Calculated properties

RPBE run on W2GaCuO8 (P2), applied [001]–[010] shear of +2.25% finished: calculated Eg^dir = 0.526 eV
PBEsol run on ordered Hf0.25Ti0.75Si (Pmmm), uniaxially strained by -1.5% along [001] finished: N(E) within ~0.2 eV of EF = 0.532 states/eV per atom, E_strain = 1.882 meV/atom, σ_uniaxial (tensile > 0) = -2.659 GPa
PET-OMat-S (machine-learned potential) run on HfSiO4 (Cmmm), -0.75% uniaxial strain along [001] finished: lowest zone-centre optic mode frequency (negative when imaginary) = 147.9 1/cm
PBE run on TiMnAsSb (P3m1) finished: magnetic moment per atom = 0.8 μB/atom
PW91 run on wurtzite boron nitride finished: average ε∞ = 4.587, mean long-wavelength refractive index = 2.142, optical anisotropy Δn (ne − no) = 0.037 [experiment: BN (hexagonal layered (hBN), P63/mmc): size of the birefringence = 0.9 (single crystal, at 250 nm, optically negative, imaging spectroscopic ellipsometry); BN (phase not stated): electronic permittivity = 4.5; BN (zincblende, F-43m): refractive index = 2.117 (visible range)]
PBE run on ZnAgMg2 (Fm-3m) finished: N(E) within ~0.2 eV of EF = 0.285 states/eV per atom, mean carrier speed at the Fermi energy = 12.43 10⁵ m/s, VRH shear modulus G = 22.93 GPa, Young's modulus E in the Hill approximation = 60.64 GPa, elastic tensor component C11 = 66.48 GPa, elastic tensor component C12 = 51.93 GPa
PBE run on LaLuO3 (P3m1) (remark: doubtful) finished: CBM effective mass = 1.30 mₑ
PBEsol run on In2GeSiO7 (Cm), -1.5% biaxial strain in the (001) plane finished: CBM effective mass = 0.30 mₑ
r2SCAN run on Hg2Th (P63/mmc), ε_biax = -2.4% in the (10-10) plane finished: lowest zone-centre optic mode frequency (negative when imaginary) = 58.84 1/cm
revPBE+D3(BJ) run on CsSbF6 (cesium hexafluoroantimonate) (R-3) finished: calculated Eg^dir = 5.380 eV
rev-vdW-DF2 run on MoTaSe4 (P-6m2), uniaxially strained by +1.6% along [11-20] finished: cell volume per atom = 22 Å3/atom
PBE+U run on V3InO8 (Pnnm) finished: formation energy from the elements = -2.3 eV/atom